wurtzite BP, ε_biax = +0.5% in the (0001) plane; RPBE; harmonic average of the effective mass of holes over crystal directions 0.361 m_0
zinc-blende GaP (F-43m); PBE; incompressibility 76 GPa [expt.: bulk modulus 88.7 GPa]
Mo1 S4 W1, two-dimensional (2D) nanosheet; GLLB-SC; theoretical energy band gap 2.47 eV
Ge1 O4 Si1 (P-421m, tetragonal), uniaxially strained by +0.5% along [001]; PBEsol; cell volume per atom 8.6 Å³ per atom
Cd1 F6 Li2 Zn1 (R3, rhombohedral); SevenNet-l3i5 (machine-learned potential); single-crystal elastic constant C44 25.16 GPa
Ga7 Te10 (R32, rhombohedral), 8 GPa; LDA; harmonic average of the effective mass of holes over crystal directions 1.013 m_0
Ge3 N8 Si3 (R3, rhombohedral), uniaxially strained by -3.6% along [0001]; PBEsol; electron band mass 0.40 m_0
Al8 S3 Se5 (P3m1, trigonal); RPBE+D3 (remark: doubtful: it includes the strain energy of another functional's geometry); formation enthalpy -0.79 eV atom⁻¹
N5 Nb3 Zr2 (R-3m, rhombohedral); MACE-MPA-0 (machine-learned potential); min. optical phonon freq. at Γ (imag. as negative) 55.66 cm^-1
Hg1 Pb1 S1 Se1 (P4/mmm, tetragonal); r²SCAN; formation enthalpy -0.33 eV atom⁻¹
Ge6 Si5 Sn1 (P3m1, trigonal); HSEsol (remark: doubtful: the step to a band edge, which was taken from another method's bands, may not hold here); theoretical energy band gap 0.37 eV
Al5 In1 Sb6 (P31m, trigonal), ε_biax = -2.4% in the (10-10) plane; AM05; cell volume per atom 29.6 Å³ per atom